Computed values

CuMnZr2F11 (space group C2/m) by PBE+U -> a-axis length 9.132 Å, unit-cell edge length b 6.996 Å, unit cell dimension c 7.913 Å, angle between the a and c axes of the conventional cell 117.1 °
Br1 O1 V1, two-dimensional (2D) nanosheet by DFT-PBEsol -> a-axis length 3.363 Å, unit-cell edge length b 3.835 Å, mean NN distance 2.130 Å, distance between the outermost atomic planes 5.237 Å
Co9 Dy2 Ga5 Y2 (space group R$\bar{3}$m) by DFT-PBE -> a-axis length 5.201 Å, unit cell dimension c 34.84 Å
rhombohedral Sb by DFT-PBEsol -> a-axis length 4.320 Å, unit cell dimension c 11.07 Å, density ρ 6.782 g/cc, mean NN distance 2.926 Å [experimental value: a = 4.31, c = 11.279 Å (powder, 298 K), density 6.68 g/cm³ (alpha (grey), rhombohedral, 298 K)]
C1 Ge1 Si6 (space group Pm), +2% biaxial strain in the (010) plane by DFT-PBEsol -> a-axis length 6.506 Å, unit-cell edge length b 3.609 Å, unit cell dimension c 6.529 Å, density ρ 2.904 g/cc, mean NN distance 2.167 Å, shortest C nearest-neighbour distance 2.011 Å
Mo1 Se4 Te4 W3 (space group Pmm2), -1.5% biaxial strain in the (010) plane by PBE+D3(BJ) -> a-axis length 3.343 Å, unit-cell edge length b 13.50 Å, unit cell dimension c 5.776 Å, density ρ 9.388 g/cc, mean NN distance 2.589 Å, shortest Mo nearest-neighbour distance 2.538 Å
Ni1 Si1 W1 (space group Amm2), at 12 GPa by DFT-PBEsol -> a-axis length 7.503 Å, unit-cell edge length b 4.726 Å, unit cell dimension c 7.917 Å, density ρ 12.80 g/cc, mean NN distance 2.386 Å, shortest Ni nearest-neighbour distance 2.222 Å
Mg1 Se1 Te1 Zn1 (space group Pmm2), +1.5% biaxial strain in the (001) plane by DFT-PBEsol -> a-axis length 4.273 Å, unit-cell edge length b 4.340 Å, unit cell dimension c 5.934 Å, density ρ 4.470 g/cc, mean NN distance 2.556 Å, shortest Se nearest-neighbour distance 2.511 Å
Ti2CoCu (space group P4/mmm) by DFT-PBE -> a-axis length 2.973 Å, unit cell dimension c 6.289 Å, density ρ 6.519 g/cc, mean NN distance 2.605 Å, shortest Ti nearest-neighbour distance 2.584 Å, maximum distance from Ti to its first-shell neighbors 3.285 Å
CuAu-ordered Ga$_2$AsP, +1% biaxial strain in the (001) plane by DFT-PBE -> a-axis length 4.016 Å, unit cell dimension c 5.577 Å, density ρ 4.529 g/cc, mean NN distance 2.430 Å, shortest As nearest-neighbour distance 2.474 Å, maximum distance from As to its first-shell neighbors 2.474 Å
P1 Ru1 Zr1 (space group Pnma), +0.5% uniaxial strain along [001] by DFT-r2SCAN -> a-axis length 6.444 Å, unit-cell edge length b 3.872 Å, unit cell dimension c 7.352 Å, density ρ 8.083 g/cc, mean NN distance 2.516 Å, shortest P nearest-neighbour distance 2.399 Å [experimental value: P1 Ru1 Zr1 (Pnma): a = 6.401, b = 3.868, c = 7.32 Å (on the paper's own axes)]
Cd1 Te2 Zn1 (space group R3m), +2% biaxial strain in the (0001) plane by DFT-PBE -> a-axis length 4.607 Å, unit cell dimension c 21.98 Å, density ρ 5.338 g/cc, mean NN distance 2.742 Å, shortest Zn nearest-neighbour distance 2.675 Å, maximum distance from Zn to its first-shell neighbors 2.772 Å
O5 W1 Zr1 (space group I4mm), at 5 GPa by DFT-PBEsol -> a-axis length 5.278 Å, unit cell dimension c 9.422 Å, density ρ 4.492 g/cc, mean NN distance 1.852 Å, shortest O nearest-neighbour distance 1.795 Å, maximum distance from O to its first-shell neighbors 1.999 Å
O2 Si1 (space group Pna2$_1$), -1.5% uniaxial strain along [001] by DFT-PBE -> a-axis length 5.142 Å, unit-cell edge length b 7.105 Å, unit cell dimension c 5.007 Å, density ρ 2.181 g/cc, mean NN distance 1.626 Å, shortest Si nearest-neighbour distance 1.626 Å [experimental value: unstrained O2 Si1 (phase not stated): density 2.65 g/cm³ (crystalline)]
Li1 Sb1 Se2 (space group R$\bar{3}$m) by DFT-PBEsol -> a-axis length 4.006 Å, unit cell dimension c 19.32 Å, density ρ 5.318 g/cc, mean NN distance 2.797 Å
NbWN2Cl2 (space group Cm), -2.4% biaxial strain in the (100) plane by PBE+D3(BJ) -> a-axis length 11.14 Å, unit-cell edge length b 3.003 Å, unit cell dimension c 5.206 Å, density ρ 7.254 g/cc, mean NN distance 2.167 Å, shortest W nearest-neighbour distance 1.980 Å
Ge1 La1 Pt2 Sn1 (space group Pmm2), +3% uniaxial strain along [001] by DFT-PBEsol -> a-axis length 4.408 Å, unit-cell edge length b 4.412 Å, unit cell dimension c 10.65 Å, density ρ 11.54 g/cc, mean NN distance 2.712 Å, shortest Ge nearest-neighbour distance 2.465 Å
Ga1 In1 S1 Se1 (space group P$\bar{6}$m2), at 6 GPa by PBE+D3(BJ) -> a-axis length 3.675 Å, unit cell dimension c 15.24 Å, density ρ 5.507 g/cc, mean NN distance 2.462 Å, shortest Ga nearest-neighbour distance 2.358 Å, maximum distance from Ga to its first-shell neighbors 2.402 Å
Co1 Ni1 Si2 (space group Pmc2$_1$), at 9 GPa by DFT-PBE -> a-axis length 3.038 Å, unit-cell edge length b 5.768 Å, unit cell dimension c 5.212 Å, density ρ 6.320 g/cc, mean NN distance 2.252 Å, shortest Ni nearest-neighbour distance 2.275 Å
Br3 Cs2 I3 Sn1 (space group Fmm2) by DFT-PBEsol -> a-axis length 11.14 Å, unit-cell edge length b 11.22 Å, unit cell dimension c 11.33 Å, density ρ 4.713 g/cc, mean NN distance 3.001 Å, shortest I nearest-neighbour distance 2.847 Å
Mo2 Ta1 W1 (space group P2/m), +1% biaxial strain in the (001) plane by DFT-r2SCAN -> a-axis length 2.802 Å, unit-cell edge length b 4.535 Å, unit cell dimension c 5.256 Å, density ρ 14.07 g/cc, mean NN distance 2.747 Å, shortest Mo nearest-neighbour distance 2.745 Å
GaTiTaO6 (space group P42nm), at 5 GPa by DFT-PBE -> a-axis length 4.639 Å, unit cell dimension c 9.023 Å, density ρ 6.748 g/cc, mean NN distance 1.970 Å, shortest Ta nearest-neighbour distance 1.986 Å, maximum distance from Ta to its first-shell neighbors 1.997 Å
Lu1 Na3 O8 V2 (space group P2$_1$/c) by PBE+U -> a-axis length 5.566 Å, unit-cell edge length b 9.747 Å, unit cell dimension c 8.875 Å, angle between the a and c axes of the conventional cell 125.2 °
Ge2 Si1 Sn1 (space group P3m1), +0.75% biaxial strain in the (0001) plane by DFT-PBEsol -> a-axis length 4.132 Å, unit cell dimension c 20.31 Å, density ρ 4.845 g/cc, mean NN distance 2.483 Å, shortest Sn nearest-neighbour distance 2.582 Å, maximum distance from Sn to its first-shell neighbors 2.655 Å